First-principles data

DFT (r2SCAN) run on AgCu2In in F-43m, at 6 GPa finished: atomic volume = 15 Å³ per atom
SCAN run on L10 iron platinum in P4/mmm finished: atomic volume = 13 Å³ per atom [measured: volume 13.80 Å³/atom (diffraction)]
PET-MAD-S 1.6 (machine-learned potential) run on AlCu intermetallic in P2₁/m, +2% (010) biaxial strain finished: atomic volume = 14 Å³ per atom [measured: unstrained AlCu (C2/m): volume 14.03 Å³/atom (diffraction)]
DFT (PBE) run on ordered ScIn₀.₅Ga₀.₅O₃ in R3, uniaxial strain ε = -2.25% along [11-20] finished: atomic volume = 12 Å³ per atom
DFT (PBEsol) run on calcium manganese oxide (Ca₃MnO₄) in P4/mmm (remark: not the ground state) finished: atomic volume = 13 Å³ per atom
DFT (PBE) run on sodium indium chromium oxide (Na₂InCrO₄) in C2/m, -1.5% (001) biaxial strain finished: atomic volume = 11 Å³ per atom
DFT (PBE) run on TiGe2O6 in C2, -2% biaxial strain in the (010) plane finished: atomic volume = 16 Å³ per atom
DFT (PBE) run on CHf₂N₃Ti₂ in Cm, +1.6% (001) biaxial strain finished: atomic volume = 11 Å³ per atom